Computed values

Formula & Space group & Case & observed & Method & Remark & Result \\
\hline
double perovskite Sr₂AlTaO₆ & Fm-3m & - & - & HISS & - & calculated HISS band gap 6.03 eV; offset of the lowest direct gap above the band gap calculated with HISS 0.00 eV \\
titanium niobium boride TiNbB₃ & Cmcm & (010) surface & - & r2SCAN & - & vacuum work function 4.19 eV \\
vanadium chromium carbide VCr₂C₂ & Cmcm & (131) surface & - & r2SCAN & - & surface energy 2.42 J m⁻² \\
lithium silver oxide LiAg₃O₂ & Ibam & - & volume 14.10 Å³/atom (diffraction) & r2SCAN & - & volume per atom 14.0 A^3/atom \\
Sb₂Se₂S & R3m & - & Sb2Se2S (alloy, Pnma): band gap 1.25 eV (nanostructure, optical absorption) & HSE06 & - & calculated VBM–CBM gap 0.55 eV \\
ZrZn8Ge3Si4P16 & I-4 & - & - & r2SCANh & - & volume per atom 19.8 A^3/atom \\
magnesium mercury sulfide Mg₂HgS₃ & Fdd2 & - & - & HSE06 & - & calculated VBM–CBM gap 2.79 eV \\
manganese tin fluoride Mn₂₃SnF₄₈ & P1 & - & - & r2SCAN+U & - & mass per unit volume 4.05 g/cm3; energy above the convex hull of competing phases 10 meV atom⁻¹ \\
Y2FeCrO6 & P21/c & - & - & HSE06 & - & calculated direct band gap 3.07 eV \\
terbium tin telluride Tb₅SnTe₄ & I4/m & - & - & PBEsol & 4f levels left out & calculated VBM–CBM gap 0.00 eV \\
Pt₃Sn₂ intermetallic & Cmcm & - & - & r2SCAN & - & bulk modulus B0 158 GPa \\
HoTlIn & Cmmm & (131) surface & - & r2SCAN & - & vacuum work function 3.86 eV \\
Ba₂SrTeO₆ & R-3 & - & - & the study of doping limits (r2SCAN, against HSE06's band edges) & - & p-type doping limit relative to the valence band maximum 1.04 eV; n-type doping limit below the conduction band minimum 1.51 eV \\
barium magnesium silicide BaMg₄Si₃ & P4/mmm & (113) surface & - & PBEsol & - & surface energy 0.89 J m⁻² \\
Rb₂Au₁₂Sn₇ intermetallic & P-3 & - & - & r2SCAN & −1.42 eV on another face & r²SCAN adsorption energy of HCOO -1.77 eV \\
pyrochlore Gd₂Zr₂O₇ & - & - & - & r2SCAN, for its lowest face & - & surface energy 1.06 J m⁻² \\